Tin at the indium position (next to 3 As and 1 P) in As4Ga3In4P3 in Cm (1 out of 12) was studied in PET-OMat-S (machine-learned potential), where its substitution energy equals 0.42 eV.

Heusler Pd2ScSn in Fm-3m was studied in PET-OMat-S (machine-learned potential), where its volume equals 17.9 Å³ per atom. Experiment gives it a volume of 17.19 Å³/atom (diffraction).